DFT results

Crystal; Space group; System; Method; Remark; Result; expt.
TiS2; P4_2/mnm; under 2 GPa; HSE06; -; wavenumber of the lowest-lying optical phonon at the Brillouin zone centre (negative if imaginary) -47.91 cm-1; -
GaCuNiSr; R3m; -; PBEsol+DMFT; -; calculated energy gap 0.00 eV; -
Rh3Ca2; Immm; -; r2SCAN; -; cell volume per atom 20.3 Å³ per atom; -
V2MgS4O2; Cm; -; SCAN; doubtful: the gap is so narrow that the bands may be crossed or inverted; calculated energy gap 0.11 eV; -
SnCd2Cs2Te4; C2/m; -; PBEsol; -; enthalpy of formation -0.65 eV/atom; -
Zn2PdLaCa; Imm2; -; HSE06; -; cell volume per atom 23.1 Å³ per atom; -
ZrTeS4; P2/m; -; HSE06+D3(BJ); -; enthalpy of formation -0.91 eV/atom; -
BiAgOSe; P4/nmm; -; LDA; -; wavenumber of the lowest-lying optical phonon at the Brillouin zone centre (negative if imaginary) 41.15 cm-1; -
Al2Ga2P3Sb; Cmm2; -; r2SCAN+SOC; -; hole conductivity effective mass (directional harmonic mean) 0.248 m0; -
AlLiS2; I-42d; -; r2SCAN; without LO-TO splitting; top zone-centre optical mode 441 cm-1; -
Mg4CuAl; I422; -; HSE06; -; cell volume per atom 19.7 Å³ per atom; -
ZnO; R3m; -; LDA; -; wavenumber of the lowest-lying optical phonon at the Brillouin zone centre (negative if imaginary) 67.44 cm-1; -
Zn3Pb2S3Te2; R3m; -; HSE06; -; cell volume per atom 28.8 Å³ per atom; -
In2CuSrGe; I4mm; -; r2SCAN; -; "phonon resistivity ρ_ph perpendicular to c at T = 300 K 10.34 μΩ cm; phonon-induced electrical resistivity in the c direction at 300 K 37.60 μΩ cm; electron-phonon interaction constant lambda 0.274; electronic MFP λ_e (T = 300 K) 16.85 nm"; -
SnV; R-3m; -; HSE06; -; calculated energy gap 0.00 eV; -
AlGaCu4TiSc; P4/mmm; -; PET-OMAD-S (machine-learned potential); without LO-TO splitting; top zone-centre optical mode 313 cm-1; -
AlAuHf; P-6m2; -; r2SCAN; -; "lattice parameter along the a axis 4.417 angstrom; lattice parameter c 3.194 angstrom; crystallographic density D_x 12.38 g/cm^3; nearest-neighbor distance averaged over all atoms 2.703 angstrom"; -
Ti3Bi; P63/mmc; -; r2SCAN; -; cell volume per atom 18.5 Å³ per atom; -
In2PSb; R3m; -; PBEsol; -; wavenumber of the lowest-lying optical phonon at the Brillouin zone centre (negative if imaginary) 38.72 cm-1; -
MgCd2ZnS4; R3m; -; r2SCAN; -; cell volume per atom 23.2 Å³ per atom; -
CaCO3; Ama2; -; PBEsol; -; cell volume per atom 12.2 Å³ per atom; volume = 12.51 Å³/atom (293 K, diffraction)
Cd3HgSTe3; P3m1; -; HSE06; -; cell volume per atom 32.8 Å³ per atom; -
Sn2InCuO6; R3; -; r2SCAN+rVV10; -; cell volume per atom 12.2 Å³ per atom; -
Cu4ScMg; F-43m; -2% axial strain in the [111] direction; SevenNet-l3i5 (machine-learned potential); -; "elastic strain energy 2.204 meV atom⁻¹; σ (uniaxial, tension positive) -2.406 GPa"; -
Zn2CdSSe2; Imm2; -; r2SCAN; -; enthalpy of formation -0.83 eV/atom; -
ZrCu4S4; I-42m; (110)-plane biaxial strain: -0.8%; HSE06; -; calculated energy gap 2.78 eV; -
TlRb2SbO4; Imm2; -; PBEsol0; -; calculated energy gap 4.63 eV; -
Al2RhNi; P3m1; in the NiCuAl2 lattice; HSE06; -; calculated energy gap 0.00 eV; -
CdBaF4; Cmcm; in the BaMgF4 lattice; r2SCAN; without LO-TO splitting; top zone-centre optical mode 529 cm-1; -
Ag4YLa3Te8; P1; -; PBEsol; -; cell volume per atom 30.4 Å³ per atom; -
BeCd3S4; P-43m; on the lattice of BeZn3S4; r2SCAN; -; "nearest-neighbor distance averaged over all atoms 2.142 angstrom; average nearest-neighbor distance at the 4-coordinate Cd site 2.386 angstrom"; -
MoRu3Ge2; P4/mmm; -; r2SCAN; -; cell volume per atom 13.9 Å³ per atom; -